We ran DFT-LDA on the (100) facet of TaMnPt2 (I4/mmm) (3.9 Å thick film) and found that its spin polarisation near the Fermi level is -18.51 % and its largest spin moment on one atom is 3.726 μB.
We ran MS0 on a Sr_Ba center (site 1 of 2) in Ba2WO5 (Pnma) (1 out of 8) and found that its computed widest gap near the Fermi level is 3.172 eV and its computed gap between filled and empty levels is 3.172 eV. Measurements on undoped Ba2WO5 (Pnma) find a band gap of 3.9 eV (powder, UV-vis diffuse reflectance).